DFT results

Q: What does HSE06 give for InAl7As7P (space group Cm) (at 6 GPa)?
A: The calculated smallest direct gap is 1.984 eV.

Task: estimate the HSE06 result for higher manganese silicide Mn₄Si₇ (uniaxial strain ε = -1.6% along [001]).
Answer: calculated smallest direct gap 1.588 eV
In experiments on Mn4Si7 (P-4c2), the smallest direct gap is 0.9 eV (film, optical absorption).

Task: estimate the M06-SX result for SrPdPt₂O₆ (space group Cmmm, orthorhombic).
Answer: calculated smallest direct gap 2.341 eV

Q: What does GGA-PBEsol give for InGa₄P₃Sb₂ (space group Imm2, orthorhombic) (uniaxial strain ε = +0.8% along [001]) (remark: doubtful: the gap is so narrow that the bands may be crossed or inverted)?
A: The calculated smallest direct gap is 0.038 eV.

Task: estimate the r²SCAN result for MgSn₃PbSe₅ (space group Cm, monoclinic) (uniaxial strain ε = -0.5% along [001]).
Answer: calculated smallest direct gap 0.631 eV

Task: estimate the r²SCAN result for PbBi₂ZrO₆ (space group R3, rhombohedral).
Answer: calculated smallest direct gap 2.806 eV

Q: What does HSE06 give for HfFe2Ge (space group Fm-3m)?
A: The calculated smallest direct gap is 1.746 eV and the hole mass (harmonic mean over directions) is 0.325 m_e.

Q: What does HSE06+D3(BJ) give for C₁₂H₂₄N₂S₂ (space group P1̄, triclinic)?
A: The calculated smallest direct gap is 3.170 eV.

Task: estimate the r²SCAN result for La₃Cu₃Sb₄ (space group I4̄3d, cubic) (-0.75% (110) biaxial strain).
Answer: calculated smallest direct gap 0.404 eV

Task: estimate the HSEsol result for SrMg5P4 (space group P-3m1).
Answer: calculated smallest direct gap 2.575 eV

Task: estimate the r²SCAN result for CdMg₇S₆Se₂ (space group P3m1, trigonal).
Answer: calculated smallest direct gap 2.928 eV

Q: What does r²SCAN give for BaMg₃O₄ (space group Cmmm, orthorhombic)?
A: The calculated smallest direct gap is 3.069 eV.

Q: What does HSE06+D3(BJ) give for α-elemental nitrogen (space group Pa3̄, cubic) (uniaxial strain ε = -1.2% along [110])?
A: The calculated smallest direct gap is 9.437 eV.
In experiments on N2 (Pa-3), the optical gap is 8.5 eV (film, 6 K, VUV absorption).

Q: What does r2SCAN+D3(BJ) give for C₂H₁₂Ga₂N₂ (space group P2₁/c, monoclinic) (pressure: 8 GPa)?
A: The calculated smallest direct gap is 4.847 eV.

Task: estimate the MN12-SX result for CB₄Cl₆O (space group R3m, rhombohedral) (pressure: 4 GPa).
Answer: calculated smallest direct gap 5.369 eV

Task: estimate the HSE06 result for Pb₇S₂SeTe₄ (space group R3m, rhombohedral).
Answer: calculated smallest direct gap 0.947 eV